ThSeS in P21/m
functional: r²SCAN+rVV10
calculated energy band gap: 0.83 eV

cubic K2SiH6, start: HSE06
functional: GW (G0W0@HSE06)
calculated energy band gap: 5.05 eV

TiCoB in P-62m
functional: GGA-PBEsol
calculated energy band gap: 0.00 eV

BiIn2GaS6 in P21/m
functional: HSE
calculated energy band gap: 2.72 eV

PbF4 in I4/mmm
functional: G0W0 with spin-orbit coupling
calculated energy band gap: 4.99 eV

KNaTl2S4 in P4/mcc
functional: HSE
calculated energy band gap: 2.20 eV

Cd(OH)2 in Pna21
functional: HSE
calculated energy band gap: 3.37 eV
experiment: Cd(OH)2 (P-3m1): band gap = 4.45 eV (nanostructure, 40 nm, optical absorption)

monoclinic NiP2 in C2/c
functional: HSE06 with spin-orbit coupling
calculated energy band gap: 1.21 eV
experiment: optical gap = 0.73 eV (300 K, direct)

LuIrGe in P-62m
functional: r²SCAN
calculated energy band gap: 0.00 eV

Rb5Co2S5 in P21/m
functional: r²SCAN
calculated energy band gap: 0.63 eV

La2Zr2O7 pyrochlore
functional: HSE
calculated energy band gap: 5.60 eV

BiCdS2Cl in Pnma
functional: evGW0
calculated energy band gap: 3.14 eV

NaBeBN2 in Pbcm
functional: HSE
calculated energy band gap: 2.86 eV

TlAuTe in P63/mmc
functional: HSE
calculated energy band gap: 0.00 eV

RbSrLaI6 in P312
functional: r²SCAN+rVV10
calculated energy band gap: 3.62 eV

OH2ICl in Cm
functional: r²SCAN+D4
calculated energy band gap: 2.32 eV

Ag5AsS4Br2 in Amm2
functional: HSE
calculated energy band gap: 1.91 eV

V4GeB4C in R3m
functional: r²SCAN
calculated energy band gap: 0.00 eV

rock-salt LiH
functional: DD-RSH-CAM
calculated energy band gap: 5.09 eV

Zr3Co4Sn in R-3m
functional: r²SCAN
calculated energy band gap: 0.00 eV

ZnAl2S4 in I-4
functional: HSE
calculated energy band gap: 4.27 eV
experiment: ZnAl2S4 (spinel, Fd-3m): band gap = 3.42 eV

Fe5(OH)2F8 in Cm
functional: r²SCAN+U
calculated energy band gap: 2.60 eV

wolframite-type MgMoO4 in P2/c
functional: HSE
calculated energy band gap: 3.95 eV
experiment: MgMoO4 (C2/m): band gap = 4.97 eV (single crystal, optical absorption edge)

MgCoO2 in Fd-3m
functional: r²SCAN+U
calculated energy band gap: 2.15 eV